Simulation summary

DFT-PBEsol predicts that Cu [Fm-3m] (+1% uniaxial strain along [111]) has a density of states within about 0.2 eV of the Fermi level of 0.299 states/eV per atom, a mean Fermi velocity of 10.86 10⁵ m/s, a Drude plasma energy (mean over directions) of 9.057 eV, a Drude plasma energy (in the basal plane) of 9.065 eV, a Drude plasma energy (along c) of 9.042 eV and a resistivity times mean free path, ρλ (mean over directions) of 6.545 10⁻¹⁶ Ω m². As measured, unstrained Cu (Fm-3m) has a plasma energy of 9.3 eV (optical constants) and a plasma energy of 8.8 eV (Drude fit to optical data).
DFT-PBEsol gives Ti₂AlB [P6₃/mmc, No. 194] (on the lattice of Ti2AlC) a density of states within about 0.2 eV of the Fermi level of 0.764 states/eV per atom.